DFT results

Experiment gives NiSi (Pnma) a highest zone-centre phonon of 398 cm⁻¹ (film, Raman scattering at room temperature).
Q: What does PET-OMat-S (machine-learned potential) give for B20 NiSi (remark: without LO-TO splitting)?
A: The top optical phonon is 368 cm⁻¹.

Task: estimate the r2SCAN+D3(BJ) result for Mo2W2Se7S (space group Cm) (-1.5% uniaxial strain along [001], other dimensions held) (remark: without LO-TO splitting).
Answer: top optical phonon 416 cm⁻¹

Task: estimate the HISS result for InWZr2 (space group P4/mmm) (remark: without LO-TO splitting).
Answer: top optical phonon 236 cm⁻¹

Q: What does PET-OMAD-S (machine-learned potential) give for ordered AlAs0.5Sb0.5 (space group P-4m2) (+2.4% biaxial strain in the (001) plane) (remark: without LO-TO splitting)?
A: The top optical phonon is 335 cm⁻¹.

Q: What does HSE06 hybrid DFT give for Sr2HfO4 (space group Pbam) (-1.5% biaxial strain in the (001) plane) (remark: without LO-TO splitting)?
A: The top optical phonon is 663 cm⁻¹.

Q: What does HSE06+D3(BJ) give for Sn3S4Se2 (space group C2/m) (-4.5% uniaxial strain along [010]) (remark: without LO-TO splitting)?
A: The top optical phonon is 352 cm⁻¹.

Q: What does HSE06 hybrid DFT give for GaPdRuZr (space group F-43m) (remark: without LO-TO splitting)?
A: The top optical phonon is 204 cm⁻¹.

Q: What does HSE06 hybrid DFT give for AlCV2 MAX phase (space group P63/mmc) (-3% uniaxial strain along [11-20], other dimensions held) (remark: without LO-TO splitting)?
A: The top optical phonon is 754 cm⁻¹.

Task: estimate the r2SCAN meta-GGA result for ordered InSb0.5As0.5 (space group P3m1) (remark: without LO-TO splitting).
Answer: top optical phonon 204 cm⁻¹

Q: What does PET-OMat-S (machine-learned potential) give for CuSr2Zn (space group R3m) (remark: without LO-TO splitting)?
A: The top optical phonon is 169 cm⁻¹.

Task: estimate the HISS result for AlBaSr2 (space group P4mm) (on the lattice of Sr2CaAl) (remark: without LO-TO splitting).
Answer: top optical phonon 198 cm⁻¹

Task: estimate the r2SCAN meta-GGA result for Hf2N3W (space group Immm) (remark: without LO-TO splitting).
Answer: top optical phonon 545 cm⁻¹

Task: estimate the DFT (PBEsol) result for C5Si3Ti2 (space group P3m1) (remark: without LO-TO splitting).
Answer: top optical phonon 849 cm⁻¹

Q: What does HSE06 hybrid DFT give for N2SZr2 (space group I4/mmm) (remark: without LO-TO splitting)?
A: The top optical phonon is 634 cm⁻¹.

Task: estimate the Stillinger-Weber (force field) result for ordered Hg0.2Zn0.8S0.8Te0.2 (space group R3m) (remark: without LO-TO splitting).
Answer: top optical phonon 447 cm⁻¹

Task: estimate the r2SCAN+rVV10 result for Br6CaSn2 (space group R-3m) (on the lattice of CaPb2Br6) (remark: without LO-TO splitting).
Answer: top optical phonon 225 cm⁻¹

Q: What does SOGGA give for ordered Sr0.75Ca1.25As (space group C2) (remark: without LO-TO splitting)?
A: The top optical phonon is 220 cm⁻¹.

Task: estimate the DFT (PBEsol) result for CdSnS2 (space group P4/mmm) (remark: without LO-TO splitting).
Answer: top optical phonon 202 cm⁻¹

Q: What does MACE-MPA-0+D3(BJ) (machine-learned potential) give for Cs2PbTe4Zn2 (space group C2/m) (remark: without LO-TO splitting)?
A: The top optical phonon is 177 cm⁻¹.

When In0.5Ga0.5P (alloy, F-43m) is measured, the highest zone-centre phonon is 372 cm⁻¹ (infrared transmission).
Q: What does r2SCAN meta-GGA give for ordered In0.5Ga0.5P (space group R3m) (remark: without LO-TO splitting)?
A: The top optical phonon is 372 cm⁻¹.

Task: estimate the MACE-MPA-0 (machine-learned potential) result for NbSe (space group P-6m2) (on the lattice of NbS) (remark: without LO-TO splitting).
Answer: top optical phonon 349 cm⁻¹

Task: estimate the DFT (PBEsol) result for GaSiSr (space group I41md) (remark: without LO-TO splitting).
Answer: top optical phonon 331 cm⁻¹

Task: estimate the HSE06 hybrid DFT result for Ag3HfTi2 (space group P4/mmm) (remark: without LO-TO splitting).
Answer: top optical phonon 204 cm⁻¹

Task: estimate the DFT (PBEsol) result for GaAlSb2 (space group Pmm2) (remark: without LO-TO splitting).
Answer: top optical phonon 324 cm⁻¹